First-principles data

NaBiS2 (#166), (0001) in-plane biaxial strain of +0.8% by GGA-PBEsol -> energy relative to the unstrained structure 0.810 meV atom⁻¹, mean in-plane normal stress in the tension-positive convention 0.758 GPa
GeSi2N4 (#9) by GGA-PBE -> effective mass of electrons 0.43 m_e
TiNi3Al8 (#21) by GGA-PBEsol -> volume per atom 14.9 A^3/atom
IrSi (#198), +0.5% [001] uniaxial strain by GGA-PBEsol -> crystallographic density D_x 13.82 g/cm³, mean nearest-neighbor separation 2.464 Å, shortest Si nearest-neighbour distance 2.464 Å, longest center-to-vertex distance in the Si coordination polyhedron 2.945 Å, average lateral strain -0.174 %; vs lab value: unstrained IrSi (Pnma): density 13.1 g/cm³
VCoSi (F-43m) by r²SCAN -> calculated band gap E_g 0.81 eV
CdHgSSe (#25), (001) in-plane biaxial strain of +1.2% by PET-OMat-S (machine-learned potential) -> volume per atom 28.6 A^3/atom
MgCd3Se4 (#38), using the MgCd3S4 cell parameters by GGA-PBE -> effective mass of electrons 0.11 m_e
MnFe (#123), +2.4% [001] uniaxial strain by r²SCAN (remark: doubtful) -> volume per atom 10.3 A^3/atom
CoZn (#187), (0001) in-plane biaxial strain of +1.5% by CHGNet 0.3.0 (machine-learned potential) -> volume per atom 12.6 A^3/atom
BaAuBi (#194), using the BaAgBi cell parameters by MACE-MPA-0 (machine-learned potential) -> elastic stiffness constant C44 20.02 GPa, Poisson's ratio from the Hill-averaged bulk and shear moduli 0.270, polycrystalline P-wave velocity 2.545 km s⁻¹, transverse sound velocity v_t of the polycrystalline aggregate 1.428 km s⁻¹, Debye temperature from elastic wave velocities 146.6 K
beta-HgS by Stillinger-Weber (force field) (remark: without LO-TO splitting) -> top zone-centre optical mode 349 cm⁻¹; vs lab value: HgS (F-43m): highest zone-centre phonon 177 cm⁻¹ (film, optical spectra)
PtCoNi6 (#166) by WC -> magnetic moment per atom 0.70 μB/atom
rock-salt YBi (Fm-3m) by GGA-PBEsol -> elastic stiffness constant C44 22.31 GPa
In2BiBr (#187) by rev-vdW-DF2 -> crystallographic density D_x 5.743 g/cm³, mean nearest-neighbor separation 2.933 Å, lattice parameter along the a axis 5.039 Å, unit-cell edge length c 13.63 Å, average nearest-neighbor distance at the 3-coordinate Bi site 3.026 Å
SnGeO2 (#26) by rev-vdW-DF2 -> effective mass of electrons 0.41 m_e
rock-salt PbTe (#225) by GGA-PBEsol -> VRH shear modulus G 27.57 GPa, isotropic Young's modulus in the Voigt–Reuss–Hill (VRH) scheme 68.74 GPa, elastic stiffness constant C11 126.9 GPa, elastic stiffness constant C12 4.34 GPa, elastic stiffness constant C44 15.08 GPa; vs lab value: shear modulus 22 GPa (cubic, polycrystal, 293 K, isotropic average from single-crystal data), Young's modulus 56 GPa (cubic, 293 K, polycrystal average from single-crystal data), C11 105.3 GPa (single crystal, 300 K), C12 7.64 GPa (single crystal, 303.2 K), C44 13 GPa (rock salt, 300 K)
TaSiC2 (#186) by GGA-PBEsol -> density of states within about 0.2 eV of the Fermi energy 0.357 states/eV per atom
GeSi7C7Sn (#156) by MACE-MPA-0 (machine-learned potential) -> elastic stiffness constant C44 68.14 GPa, Poisson's ratio from the Hill-averaged bulk and shear moduli 0.273, theoretical Vickers hardness (H_v, empirical model) 12.98 GPa, polycrystalline P-wave velocity 8.281 km s⁻¹, transverse sound velocity v_t of the polycrystalline aggregate 4.629 km s⁻¹, Debye temperature from elastic wave velocities 666.3 K
Sb4OSe4Te (#8) by MACE-MPA-0+D3(BJ) (machine-learned potential) -> volume per atom 26.0 A^3/atom
VAsBr, two-dimensional crystal, +3% equibiaxial in-plane strain by GGA-PBE -> density of states within about 0.2 eV of the Fermi energy 0.742 states/eV per atom, spin polarisation of the electronic states near the Fermi level -38.19 %, energy relative to the unstrained structure 16.25 meV atom⁻¹, average in-plane stress σ_2D (+ tensile, − compressive) 2.209 N/m
2H delafossite CuGaO2, (0001) in-plane biaxial strain of +1.6% by GW (G0W0 from PBEsol) -> calculated band gap E_g 1.81 eV; vs lab value: unstrained CuGaO2 (phase not stated): optical gap 3.6 eV (direct absorption edge, at F and L points)
HfSSe (#156), (0001) in-plane biaxial strain of -1.5% by LDA (remark: doubtful: the gap is so narrow that the bands may be crossed or inverted) -> calculated band gap E_g 0.06 eV
CsTlBrF2 (#44), ε = +2% along [001], all other strain components zero by MACE-MPA-0+D3(BJ) (machine-learned potential) -> energy relative to the unstrained structure 0.705 meV atom⁻¹, applied uniaxial stress (σ > 0 for tension) 0.395 GPa
HfC (#186) by GGA-PBEsol (remark: without LO-TO splitting) -> top zone-centre optical mode 665 cm⁻¹